Simulation summary

Q: What does PET-OMat-S (machine-learned potential) give for Hg2Mg5S6Se (#44) (remark: without LO-TO splitting)?
A: The highest optical phonon frequency at Γ is 375 1/cm.

Task: estimate the DFT (PBEsol) result for blue gold (In2Au) (remark: without LO-TO splitting).
Answer: highest optical phonon frequency at Γ 121 1/cm

Q: What does DFT (PBEsol) give for stannite-type SnMnCu2S4 (biaxially strained by +1.5% in the (110) plane, cell otherwise fixed) (remark: without LO-TO splitting)?
A: The highest optical phonon frequency at Γ is 316 1/cm.

Q: What does DFT (r2SCAN) give for InMn (#123) (remark: doubtful; without LO-TO splitting)?
A: The highest optical phonon frequency at Γ is 192 1/cm.

Q: What does DFT (PBEsol) give for ordered LiGa0.5Al0.5Se2 (#121) (remark: without LO-TO splitting)?
A: The highest optical phonon frequency at Γ is 398 1/cm.

Q: What does DFT (r2SCAN) give for MgCdSTe (P3m1) (+1% uniaxial strain along [0001]) (remark: without LO-TO splitting)?
A: The highest optical phonon frequency at Γ is 341 1/cm.

Q: What does DFT (r2SCAN) give for VTlK2Se4 (#121) (uniaxial ε_[001] = +2%, ε_⊥ = 0) (remark: without LO-TO splitting)?
A: The highest optical phonon frequency at Γ is 371 1/cm.

Task: estimate the DFT (r2SCAN) result for ordered Cu2HgSi0.5Ge0.5S4 (#6) (uniaxially strained by +0.5% along [100]) (remark: without LO-TO splitting).
Answer: highest optical phonon frequency at Γ 500 1/cm

Task: estimate the DFT (PBEsol) result for Y4HfRu (P4/mmm) (remark: without LO-TO splitting).
Answer: highest optical phonon frequency at Γ 185 1/cm

Task: estimate the SevenNet-l3i5 (machine-learned potential) result for La3LuLi4O4 (I4mm) (on the lattice of La3LuAg4O4) (remark: without LO-TO splitting).
Answer: highest optical phonon frequency at Γ 572 1/cm

Task: estimate the r²SCAN+D3(BJ)-ATM result for NiAs-type MgTe ((0001) biaxial strain, ε = +0.5%) (remark: without LO-TO splitting).
Answer: highest optical phonon frequency at Γ 312 1/cm

Task: estimate the r²SCAN+D3(BJ)-ATM result for TeSeO6 (#148) (remark: without LO-TO splitting).
Answer: highest optical phonon frequency at Γ 800 1/cm

Task: estimate the DFT (PBEsol) result for Mo2Si3C5 (#160) (uniaxially strained by -1% along [0001]) (remark: without LO-TO splitting).
Answer: highest optical phonon frequency at Γ 801 1/cm

Q: What does DFT (PBEsol) give for Sn2Cu3S2 (#166) (remark: without LO-TO splitting)?
A: The highest optical phonon frequency at Γ is 307 1/cm.

Q: What does PET-OMat-S (machine-learned potential) give for LaAuSb2 (P4/nmm) (remark: without LO-TO splitting)?
A: The highest optical phonon frequency at Γ is 144 1/cm.

Q: What does DFT (r2SCAN) give for ordered Mg0.4Zn0.6S0.2Te0.8 (#160) ((11-20) biaxial strain, ε = +1%) (remark: without LO-TO splitting)?
A: The highest optical phonon frequency at Γ is 353 1/cm.

Task: estimate the hybrid DFT (HSE06) result for Ca2OTe (#122) (constrained to the Cd2OTe lattice) (remark: without LO-TO splitting).
Answer: highest optical phonon frequency at Γ 508 1/cm

Task: estimate the PET-MAD-S 1.6 (machine-learned potential) result for CdSiP2 (Pna21) (remark: without LO-TO splitting).
Answer: highest optical phonon frequency at Γ 481 1/cm

Task: estimate the PET-MAD-S 1.6 (machine-learned potential) result for ordered InP0.2As0.4Sb0.4 (#160) (remark: without LO-TO splitting).
Answer: highest optical phonon frequency at Γ 305 1/cm

Task: estimate the DFT (r2SCAN) result for monoclinic CaC2-II (remark: without LO-TO splitting).
Answer: highest optical phonon frequency at Γ 1925 1/cm
Measurements on it find a highest zone-centre phonon of 1874 cm⁻¹ (powder, Raman).

Q: What does DFT (PBEsol) give for CrReB2 (#38) (remark: without LO-TO splitting)?
A: The highest optical phonon frequency at Γ is 767 1/cm.

Task: estimate the DFT (r2SCAN) result for ZrTe2 (#227) (remark: without LO-TO splitting).
Answer: highest optical phonon frequency at Γ 209 1/cm

Q: What does hybrid DFT (HSE06) give for Y2ScGaN4 (Pmmm) (remark: without LO-TO splitting)?
A: The highest optical phonon frequency at Γ is 656 1/cm.

Task: estimate the EAM (force field) result for PdAu5 (#155) (remark: without LO-TO splitting).
Answer: highest optical phonon frequency at Γ 137 1/cm

Task: estimate the PET-OMAD-S (machine-learned potential) result for MoTiSi2C4 (#156) (at 4 gigapascals) (remark: without LO-TO splitting).
Answer: highest optical phonon frequency at Γ 797 1/cm

Task: estimate the DFT (r2SCAN) result for ordered Zn0.5Cd0.5S0.5Se0.5 (#8) (at 0.5 gigapascals) (remark: without LO-TO splitting).
Answer: highest optical phonon frequency at Γ 301 1/cm

Task: estimate the DFT (PBEsol) result for AuAgPt2Zr8 (#139) ((100) biaxial strain, ε = -1.6%) (remark: without LO-TO splitting).
Answer: highest optical phonon frequency at Γ 236 1/cm

Q: What does PET-OMat-S (machine-learned potential) give for AgRb3I4 (#65) (remark: without LO-TO splitting)?
A: The highest optical phonon frequency at Γ is 159 1/cm.

Task: estimate the DFT (PBEsol) result for Ba2N2F (#15) ((001) biaxial strain, ε = +1%) (remark: without LO-TO splitting).
Answer: highest optical phonon frequency at Γ 1327 1/cm

Task: estimate the DFT-LDA result for Os2TiGe (#225) (remark: without LO-TO splitting).
Answer: highest optical phonon frequency at Γ 253 1/cm

Q: What does PET-MAD-S 1.6 (machine-learned potential) give for GaAuSe2 (#122) (constrained to the AgGaSe2 lattice) (remark: without LO-TO splitting)?
A: The highest optical phonon frequency at Γ is 226 1/cm.

Task: estimate the HSE03 result for BiNi4In4Sb3 (#215) (remark: without LO-TO splitting).
Answer: highest optical phonon frequency at Γ 182 1/cm